Computed values

Crystal  Symmetry  Theory  Remark  Result  measured
PbCuF6  P-1, No. 2  r2SCAN shifted to the HSE06 gap  -  n (λ = 589 nm, E at 11° to a) 1.68; index of refraction at 589 nm for light polarized 15° from the c-axis 1.70; n(589 nm) at 48° from the b axis 2.06  -
Cu2Zn3Ga  C2/m, No. 12  DFT (r2SCAN)  -  computed E_g 0.00 eV  -
CuAsS  R-3m, No. 166  r2SCAN+rVV10  metallic, and in good metals electrons carry most of the heat  Pugh ratio (K/G) 2.14; longitudinal acoustic velocity 3.84 km/s; sound velocity v_T (shear mode) 2.06 km/s; v_m 2.30 km/s; Θ_D 258 K; minimum lattice contribution to the thermal conductivity 0.63 W/(m·K)  -
CsTcBr6  C2/m, No. 12  r2SCAN+rVV10  -  magnetic moment 0.29 μB/atom  -
Fr3RhH6  Fm-3m  r2SCAN + spin-orbit coupling  -  r2SCAN E_g w/ SOC 3.03 eV  -
C32H20CrF10O4P2  P-1, No. 2  r2SCAN+rVV10  -  energy above the hull (EAH) 366 meV atom⁻¹; cohesive energy per atom 5.13 eV/atom; ρ 1.70 g/cc  -
Y2O3  P2_1/m, No. 11  hybrid DFT (HSE06)  -  computed E_g 4.34 eV  Y2O3 (Ia-3): band gap = 5.5 eV
CoIrCuSi  F-43m, No. 216  DFT (r2SCAN)  -  bare conduction-electron plasma energy E_p 4.94 eV; energy of the lowest-lying plasmon 20.55 eV; plasmonic FOM (−Re ε/Im ε) at 633 nm 0.38; percentage of solar radiation absorbed by an opaque slab 38 %; fraction of daylight transmitted by a 10-nm-thick film 30 %; mean imaginary part of the interband dielectric function from 800 to 2500 nm 44  -
In2CrSbO8  Cmmm, No. 65  r2SCAN+U  -  occupation n_5s per Sb atom 0.7; band center ε_5s − E_VBM of occupied Sb states -8.03 eV; occupation n_5p per Sb atom 1.0; band center ε_5p − E_VBM of occupied Sb states -4.64 eV; occupation n_2p per O atom 4.9; band center ε_2p − E_VBM of occupied O states -2.57 eV  -
Zr4Co3Ir  Pmmm  DFT (r2SCAN)  -  resistivity–mean free path product along the worst axis 18.8 ×10⁻¹⁶ Ω m²; current spin polarisation P 26 %  -
Mn7FeO10Cl3  Fm-3m, No. 225  r2SCAN+U  -  electron DOS mass m_de 0.63 m0; conduction band effective density of states N_c at 300 K 1.3e+19 cm^-3; energy separation to the next conduction band of the same spin 0.34 eV; energy offset to the CBM of the other spin channel 1.39 eV; hole effective mass m_p* 13 m0; hole DOS effective mass 12 m0  -
Fe2Rh5Ir5  P-1  DFT (r2SCAN)  -  Bader volume averaged over Fe sites 9.6 Å3; Bader volume averaged over Rh sites 13.7 Å3; Bader volume averaged over Ir sites 15.5 Å3  -
K3Po2  C2/c, No. 15  r2SCAN+rVV10  -  N(E_F) including spin-orbit coupling 0.13 per eV per atom  -
RbKSiSe3  C2/m  r2SCAN+rVV10  -  occupation n_4p per Rb atom 6.0; band center ε_4p − E_VBM of occupied Rb states -10.32 eV; occupation n_3p per K atom 6.0; band center ε_3p − E_VBM of occupied K states -13.18 eV; occupation n_3p per Si atom 2.3; occupation n_4p per Se atom 4.8  -
C13H18BrNO2  P-1  r2SCAN+rVV10  -  ΔH_f -0.22 eV/atom  -
YSc3(BO3)4  P-1, No. 2  DFT (r2SCAN)  -  bulk modulus B_0 168 GPa  -
V6Ga2P  P-62m, No. 189  DFT (r2SCAN)  -  gallium electric field gradient (V_zz) 9.30 ×10²¹ V/m²; η_Q(Ga) 0.02; magnitude of e²qQ/h at the Ga site 38.5 MHz; Ga NQR frequency ν_NQR (highest line) 19.2 MHz; phosphorus electric field gradient (V_zz) -0.89 ×10²¹ V/m²; η_Q(P) 0.17  -
La5PdIn2  Pbam, No. 55  DFT (r2SCAN)  -  reflectance at a wavelength of 450 nm 51 %; reflectance at a wavelength of 550 nm 56 %; reflectance at a wavelength of 633 nm 56 %; reflectance at a wavelength of 650 nm 57 %  -
RaPbSn  P3m1, No. 156  DFT (r2SCAN)  -  VB1–VB2 splitting 0.85 eV  -
Li3Ni2SbO6  C2/m, No. 12  r2SCAN+U  -  largest spin magnetic moment in an atom-centered sphere 1.69 μ_B  ordered moment = 1.62 μB (for Ni, at a low temperature, by neutron diffraction, on a powder)
Cs3MnF5  I4/mcm, No. 140  r2SCAN+U  -  occupation n_5p per Cs atom 5.9; band center ε_5p − E_VBM of occupied Cs states -6.61 eV; occupation n_3d per Mn atom 5.2; band center ε_3d − E_VBM of occupied Mn states -1.48 eV; occupation n_2p per F atom 5.8; band center ε_2p − E_VBM of occupied F states -2.76 eV  -
CsBeAsO4  Pna21  r2SCAN shifted to the HSE06 gap  -  refractive index in the long-wavelength limit 1.66; optical dielectric constant 2.76; refractive index n (λ = 589 nm) 1.68; birefringence Δn at long wavelengths 0.003; birefringence (λ = 589 nm) 0.003; ν_d 63  -
MgIn5S8  F-43m, No. 216  DFT (r2SCAN)  -  shear modulus of elasticity 17.7 GPa; tensile modulus 48.8 GPa; Poisson coefficient 0.38; ρ 4.37 g/cc; inverse volume compressibility 66.6 GPa; elastic anisotropy (universal index) 1.4  -
LaPd8Au4  I4/mmm, No. 139  DFT (r2SCAN)  -  DOS at the Fermi level 0.54 per eV per atom  -
GeTe  Pnma, No. 62  r2SCAN+rVV10  -  conduction-band effective mass along a 0.093 m0; conduction-band effective mass along b 1.2 m0; electron effective mass m_e* along the c direction 1.6 m0  -
C22H24Eu2O16  P-1, No. 2  r2SCAN+rVV10  -  pressure coefficient of the band gap dE_g/dP 57.6 meV/GPa; computed volumetric deformation potential of the energy gap -1.59 eV; computed change in the smallest direct energy gap per unit volumetric strain -1.90 eV; volume scaling exponent of the magnetic moment 0.11; inverse volume compressibility 27.6 GPa  -
Rb3NiF7  P4/mbm, No. 127  r2SCAN+U  -  ab-plane hole mass 4.2 m0; m_h* along c 10 m0  -
Sr2CoO4  I4/mmm, No. 139  r2SCAN+U  -  bare conduction-electron plasma energy E_p 2.45 eV; smallest principal Drude plasma energy ħω_p 0.69 eV; energy of the lowest-lying plasmon 1.22 eV; extent of the optically clear region above the plasmon energy 0.00 eV; percentage of solar radiation absorbed by an opaque slab 69 %; fraction of daylight transmitted by a 10-nm-thick film 50 %  -
LaFeGe3  I4mm, No. 107  DFT (r2SCAN)  metallic, and in good metals electrons carry most of the heat  Pugh ratio (K/G) 1.64; longitudinal acoustic velocity 4.64 km/s; sound velocity v_T (shear mode) 2.69 km/s; v_m 2.99 km/s; Θ_D 332 K; minimum lattice contribution to the thermal conductivity 0.78 W/(m·K)  Debye temperature = 298 K (polycrystal, calorimetric, adiabatic heat-pulse calorimetry)
Mg4RhIrSi2  P-6m2, No. 187  DFT (r2SCAN)  -  ΔH_f -0.61 eV/atom  -
GeSiS3  P2_1/c, No. 14  r2SCAN+rVV10  -  C11 28.0 GPa; C12 10.8 GPa; C13 11.4 GPa; C22 24.0 GPa; C23 13.4 GPa; C33 89.3 GPa  -
Li2PaCoH8  P2/m, No. 10  DFT (r2SCAN)  -  N(E_F) including spin-orbit coupling 0.24 per eV per atom  -